Computed values

## ScNi<sub>4</sub>Sn intermetallic (space group F-43m), (110) slab, NSP calculation
r²SCAN results
surface energy per unit area: 1.77 J/m²

## Sr<sub>7</sub>Au<sub>3</sub> intermetallic (space group P6<sub>3</sub>mc)
r²SCAN results
average volume per atom: 38.5 Å³/atom
measured: volume 38.00 Å³/atom (diffraction)

## Bi<sub>11</sub>SbF<sub>36</sub> (space group C2)
r2SCAN0 results
formation energy: -2.59 eV/atom

## manganese carbide (Mn<sub>2</sub>C) (space group Pnnm)
r²SCAN results
average volume per atom: 10.6 Å³/atom

## barium indium oxide (Ba<sub>8</sub>In<sub>6</sub>O<sub>17</sub>) (space group C2/m)
r²SCAN results
crystallographic density D<sub>x</sub>: 6.22 g/cm^3
energy above the convex hull of competing phases: 80 meV per atom
cohesive energy: 4.85 eV/atom

## scandium titanium oxide (Sc<sub>3</sub>TiO<sub>6</sub>) (space group R-3), (14-50) slab
r2SCAN+rVV10 results
remark: may be polar
surface energy per unit area: 1.70 J/m²

## indium gallium nitride (InGa<sub>2</sub>N<sub>3</sub>) (space group Cmc2<sub>1</sub>), (100) slab
r2SCAN+rVV10 results
surface energy per unit area: 1.97 J/m²

## NdCoAsH (space group P4/nmm), (001) surface
r²SCAN results
surface energy per unit area: 1.22 J/m²

## KNaGeO<sub>3</sub> (space group Pna2<sub>1</sub>)
HSE06 results
calculated band-gap energy: 5.01 eV

## Nb11Ga4 (space group P2/m)
PBEsol results
magnetic moment: 0.00 μB/atom

## Cu<sub>3</sub>Au<sub>4</sub>Ga intermetallic (space group Pmma)
r²SCAN results
crystallographic density D<sub>x</sub>: 14.56 g/cm^3
energy above the convex hull of competing phases: 20 meV per atom
cohesive energy: 3.58 eV/atom
total DOS at the Fermi energy: 0.27 per eV per atom

## pyrite-type MgTe<sub>2</sub>
HSE06 results
calculated band-gap energy: 1.82 eV

## zinc palladium hafnium fluoride (Zn<sub>7</sub>PdHf<sub>8</sub>F<sub>48</sub>) (space group R-3)
PBE0 results
calculated band-gap energy: 5.41 eV

## Mg2HgCdS4 (space group P-4m2)
HSE06 results
calculated band-gap energy: 2.54 eV

## ScTi2N3 (space group Immm), dilute Si solute
r²SCAN results
ΔH<sub>sol</sub>(Si): 1.13 eV
ΔH<sub>sol</sub>(Si) at saturation: 2.35 eV
misfit volume of Si: -6.0 Å³

## BaLa2(Te3O8)(TeO3)2 (space group C2/c)
r²SCAN results
formation energy: -2.01 eV/atom